DFT results

crystal; space group; system; method; remark; result; expt.
MnAg2Sn; Fm-3m; on the lattice of MnPd2Sn; DFT (PBEsol); -; "density of states within about 0.2 eV of the Fermi level 0.365 states/eV per atom; mean Fermi velocity 6.713 10⁵ m/s; spin polarisation near the Fermi level -35.10 %; elastic constant C11 161.6 GPa; elastic constant C12 172.7 GPa; elastic constant C44 86.77 GPa"; -
Ta4C5; I4/m; -; SOGGA; -; density of states within about 0.2 eV of the Fermi level 0.371 states/eV per atom; -
Ni3Fe; P6_3/mmc; -; DFT (r2SCAN); -; bulk modulus 214 GPa; -
Li3TaNb2Co3Al3; Cc; -; SevenNet-0 (machine-learned potential); -; "transverse speed of sound in a polycrystal 2.042 km/s; elastic Debye temperature 288.3 K"; -
Ga2B2N3Sb; P3m1; on the lattice of Ga2B2N3As; DFT (r2SCAN); -; density of states within about 0.2 eV of the Fermi level 0.162 states/eV per atom; -
Ti3SbO2; P-3m1; at 12 GPa; DFT (r2SCAN); -; density of states within about 0.2 eV of the Fermi level 0.735 states/eV per atom; -
tungstic oxide; P-42_1m; -; PET-OMat-S (machine-learned potential); doubtful; volume 14.3 Å³ per atom; WO3 (P21/c): volume 13.24 Å³/atom (diffraction)
Mo8Ir; I4/mmm; -; DFT (PBEsol); -; density of states within about 0.2 eV of the Fermi level 1.000 states/eV per atom; -
thallium monotelluride; I4/mcm; -; MACE-MPA-0 (machine-learned potential); -; volume 35.7 Å³ per atom; TlTe (P42/nmc): volume 31.97 Å³/atom (diffraction)
TiWCo9Cu; R3m; -; EAM (force field); -; lowest optical phonon at the zone centre (negative if imaginary) 67.07 cm⁻¹; -
Mo3VS8; P-6m2; at 4.5 GPa; DFT (LDA); -; "density of states within about 0.4 eV of the Fermi level 0.225 states/eV per atom; largest spin moment on one atom 0.000 μB"; -
Pb6CdSTe6; R3m; -0.5% biaxial strain in the (0001) plane; GFN1-xTB (tight binding); -; "energy relative to the unstrained cell 0.317 meV/atom; mean in-plane stress, positive in tension -0.345 GPa"; -